Simulation summary

With DFT-HSE06, we obtain for LuTaAs2 [P63/mmc] a theoretical band-gap energy of 0.00 eV. Calculations on HfSn2O6 [P-31m] (keeping the HfPt2O6 lattice) with DFT-r2SCAN yield a mean nearest-neighbour distance of 2.037 Å and a mean bond length between the Sn site and its 6 nearest neighbours of 2.033 Å. Calculations on Rb2LiAgThO4 [Cm] with MACE-MPA-0 (machine-learned potential) yield a Voigt–Reuss–Hill shear modulus of 11.70 GPa, a VRH Young's modulus of 31.44 GPa, a largest normal-mode wavenumber at the simulation cell's Brillouin-zone center of 562.2 cm-1, a VRH Poisson's ratio of 0.343, a speed of sound (longitudinal, polycrystalline) of 2.914 km/s and a v_t (polycrystal) of 1.423 km/s. With PET-MAD-S 1.6+D3(BJ) (machine-learned potential), we obtain for ordered Hg0.5Zn0.5Se [P-4m2] a bulk modulus of 56 GPa. Calculations on Bi2GeO5 [Cmc21] with DFT-HSE06 yield a theoretical band-gap energy of 3.76 eV. Experiment gives Bi2GeO5 (orthorhombic, Cmc21) an optical gap of 3.35 eV (powder, nanostructure, from absorption edge near 370 nm, nanosheet microflowers, UV-vis diffuse reflectance). With DFT (LDA), we obtain for Ti6InPb [Pm-3] a DOS near E_F (about ±0.2 eV) of 1.528 states/eV per atom. Calculations on BaCuSnGe2 [I4mm] with BEEF-vdW yield a DOS near E_F (about ±0.2 eV) of 0.302 states/eV per atom. With AM05, we obtain for Ca2SF2 [P-3m1] (+4.5% shear, axes [0001] and [1-100]) a total energy per atom referenced to zero strain of 5.328 meV per atom and a σ_shear of 2.197 GPa. Calculations on YNbO4 [P2/c] (keeping the InNbO4 lattice) with DFT-HSE06 yield a theoretical E_g^dir of 5.222 eV. Experiment gives unstrained YNbO4 (C2/c) a band gap of 4.1 eV (powder, absorption edge and luminescence excitation). Calculations on SrMgZnAl [F-43m] (at p = 1.5 GPa) with DFT-HSE06 (remark: without LO-TO splitting) yield a highest-frequency Γ mode without LO–TO splitting of 228 cm-1. With SevenNet-0 (machine-learned potential), we obtain for AlB2P2As [Imm2] a Debye temperature from elastic constants of 471.0 K. With DFT-r2SCAN, we obtain for HfNb3Sn2 [Amm2] a lowest optical phonon frequency at Γ (imaginary shown as negative) of 84.40 cm-1. With optPBE-vdW, we obtain for FeRh3Al2 [P4/mmm] (-3% strain applied along the [100] axis) a DOS near E_F (about ±0.2 eV) of 0.517 states/eV per atom, a spin polarisation of the electronic states near the Fermi level of -61.77 %, a largest single-site spin moment (m_max) of 3.105 μ_B, a total energy per atom referenced to zero strain of 8.173 meV per atom and an axial stress under uniaxial loading (tensile positive) of -6.626 GPa. With PET-MAD-S 1.6 (machine-learned potential), we obtain for TaNi [P4/nmm] (+1.5% biaxial strain parallel to (001)) a lowest optical phonon frequency at Γ (imaginary shown as negative) of 129.9 cm-1. With SCAN+rVV10, we obtain for HfTa2N [P4/nmm] (at p = 6 GPa) a DOS near E_F (about ±0.2 eV) of 0.617 states/eV per atom. With DFT-PBEsol, we obtain for Sc2SiGeO7 [Cm] an average volume per atom of 11.9 Å3/atom. With MN12-SX, we obtain for SrZrPd2 [P4/mmm] (-1.5% biaxial strain parallel to (001)) a DOS near E_F (about ±0.2 eV) of 0.521 states/eV per atom and a Fermi velocity averaged over the Fermi surface of 5.162 10⁵ m/s. Calculations on Au2GeSb [R-3m] with r2SCAN+SOC yield a DOS near E_F (about ±0.2 eV) of 0.432 states/eV per atom and a Fermi velocity averaged over the Fermi surface of 10.40 10⁵ m/s. With DFT-HSE06, we obtain for Sr2CdAsSb [Cmc21] (+1.5% biaxial strain parallel to (010)) an average volume per atom of 32.2 Å3/atom. Calculations on AgSrAs [P4/nmm] with PBE0 yield a theoretical band-gap energy of 0.87 eV. With HISS+SOC, we obtain for Li2ZnI4 [Cmmm] a theoretical band-gap energy of 2.94 eV. Calculations on ZrZnGa [F-43m] with DFT-PBEsol yield an enthalpy of formation of -0.20 eV/atom. Calculations on Li2Mg2InGaO6 [C2] with SG4 yield a speed of sound (longitudinal, polycrystalline) of 7.291 km/s, a v_t (polycrystal) of 4.338 km/s and a Debye temperature from elastic constants of 674.0 K. Calculations on BaO4IBr [Aea2] with SevenNet-l3i5 (machine-learned potential) (remark: doubtful: the cell and its end members may not have kept one structure) yield an E_mix (ref. BaO4Br2 and BaO4I2, both Ccce) of -5.540 meV per atom.